SevenNet-l3i5 (machine-learned potential) run on tantalum vanadium carbide Ta2V3C5 (P-6m2) finished: formation energy = -0.22 eV/atom
PET-OMat-S (machine-learned potential) run on CeCu3GaAl intermetallic (P2/m) finished: formation energy = -0.36 eV/atom
rev-vdW-DF2 run on Cu3GeO4 (Cm) finished: formation energy = -0.71 eV/atom
PBE+D3(BJ) run on SnMoSSe3 (P3m1) finished: formation energy = -0.35 eV/atom
GGA-PBE run on Hf3W3CN5 (P3m1) finished: formation energy = -0.74 eV/atom
GGA-PBE run on Ir2Cu3Al3 intermetallic (P-6m2) finished: formation energy = -0.32 eV/atom
GGA-PBE run on titanium iron oxide Ti4Fe2O (C2/m) (remark: doubtful) finished: formation energy = -0.74 eV/atom
RPBE+D3 run on ordered Zn0.5Hg0.5Se0.5Te0.5 (Pmm2) (remark: doubtful: it includes the strain energy of another functional's geometry) finished: formation energy = -0.27 eV/atom
DFT-LDA run on ordered Al1.5Ga0.5S3 (R3) finished: formation energy = -1.08 eV/atom
PBEsol+D3 run on β-trisilicon tetranitride (remark: doubtful: it includes the strain energy of another functional's geometry) finished: formation energy = -1.44 eV/atom [measured: formation enthalpy = -828 kJ/mol (powder, 298.15 K, fluorine combustion calorimetry)]
GGA-PBE run on manganese cobalt gallium germanide Mn2Co4GaGe (R-3m) (remark: doubtful: it includes the strain energy of another functional's geometry) finished: formation energy = -0.25 eV/atom
GGA-PBE run on hafnium vanadium titanium oxide HfVTi2O8 (P422) finished: formation energy = -2.84 eV/atom
r2SCAN meta-GGA run on Sc2In2As3N (I4/mmm) finished: formation energy = -0.68 eV/atom
DFT-LDA run on ordered Ga0.5Al1.5O3 (R-3), R-3 order with 50% unlike pairs (remark: doubtful: it includes the strain energy of another functional's geometry) finished: formation energy = -3.05 eV/atom
rev-vdW-DF2 run on nickel dibromide (P4_2/mnm) (remark: doubtful: a missing or small moment may come from starting with too little spin, or none) finished: formation energy = -0.53 eV/atom [measured: NiBr2 (R-3m): formation enthalpy = -212.1 kJ/mol, or -0.7328 eV/atom (298 K)]
GGA-PBE run on PdNiZn2 intermetallic (P4/mmm) finished: formation energy = -0.38 eV/atom
SCAN run on Ge2AsScO5 (P3m1) (remark: doubtful: it includes the strain energy of another functional's geometry) finished: formation energy = -1.57 eV/atom
PET-OMat-S (machine-learned potential) run on ordered KGeBr1.5I1.5 (Cm) finished: formation energy = -1.03 eV/atom
PBEsol+D3 run on Zn3SeTe2 (P3m1) finished: formation energy = -0.30 eV/atom
GGA-PBE run on Dy3Cr6Zn2 intermetallic (I-42m) finished: formation energy = 0.21 eV/atom
PBE+D3 run on ordered GaP0.5As0.5 (R3m) finished: formation energy = -0.39 eV/atom
GGA-PBEsol run on chalcopyrite CdSnAs2 (I-42d) finished: formation energy = -0.09 eV/atom [measured: formation enthalpy = -60.7 kJ/mol]
PET-OMat-S (machine-learned potential) run on vanadium molybdenum nitride VMoN2 (P-3m1) finished: formation energy = -0.81 eV/atom
DFT-LDA run on HfSnS3Se (P3m1) finished: formation energy = -1.08 eV/atom
PBE+D3(BJ) run on BiInSe2Te (R3m) finished: formation energy = -0.35 eV/atom
GGA-PBEsol run on Au3CuSn4 intermetallic (P-3m1) finished: formation energy = -0.18 eV/atom
r2SCAN meta-GGA run on Au9InSnSb (P4mm) (remark: doubtful: it includes the strain energy of another functional's geometry) finished: formation energy = 0.02 eV/atom
TPSS run on TiP (P63/mmc) (remark: doubtful: it includes the strain energy of another functional's geometry) finished: formation energy = -1.24 eV/atom [measured: formation enthalpy = -283 kJ/mol (hexagonal, 298 K)]
GGA-PBEsol run on titanium cobalt nickel silicide TiCo4Ni3Si4 (Pm) finished: formation energy = -0.56 eV/atom
DFT-LDA run on ordered WTaS0.5Se3.5 (P3m1) finished: formation energy = -0.76 eV/atom
SevenNet-l3i5 (machine-learned potential) run on cesium iron bromide CsFeBr4 (P4/mmm) finished: formation energy = -0.88 eV/atom
TPSS run on manganese bismuth telluride MnBi2Te4 (R-3m) (remark: doubtful: it includes the strain energy of another functional's geometry) finished: formation energy = -0.21 eV/atom